Calculated properties

formula	space group	theory	remark	spin moment of Cr [μB]	lab value
spinel cadmium chromite	Fd3̄m	rev-vdW-DF2	-	2.37	-
chromium(III) fluoride	R3̄c	PBE+D3	D3 may have made this false	2.32	ordered moment = 3 μB (rhombohedral VF3 type, for Cr, neutron diffraction)
uvarovite (Cr₂Ca₃Si₃O₁₂)	-	SCAN	-	2.42	-
marcasite chromium diantimonide	-	HSE06+D3	D3 may have made this false	3.28	ordered moment = 1.9 μB (orthorhombic marcasite, for Cr, neutron diffraction)
chromium(III) sulfate	R3̄	LDA	-	2.27	-
CrBr3	R-3	HSEsol	-	2.89	ordered moment = 2.74 μB (rhombohedral layered, for Cr, 6 K, neutron powder diffraction)
rutile CrO2	P42/mnm	SCAN	-	1.81	-
chromium(III) chloride	C2/m	r2SCAN+rVV10	-	2.70	CrCl3 (R-3): ordered moment = 2.86 μB (for Cr, at 5.5 K, by neutron diffraction, on a single crystal)
ZnCr2O4	Fd-3m	PBE0	-	2.45	-
A15 GaCr₃	Pm3̄n	GGA-PBE	-	0.00	-
rock-salt chromium nitride	Fm3̄m	revPBE+D3	-	2.02	ordered moment = 2.4 μB (for Cr, in the orthorhombic phase below the Néel point, by neutron diffraction)
pseudo-hollandite Cr₅TlSe₈	-	r2SCAN+D4	-	2.93	-
chromium monoboride	Cmcm	revTPSS	-	0.00	-
dichromium nitride	P3̄1m	GGA-PBE	-	0.90	-
ZnCr2Se4	Fd-3m	r2SCAN-L	-	2.80	ordered moment = 3 μB (for Cr, 4.2 K)
Cr₃B₄	Immm	LAK	-	1.86	-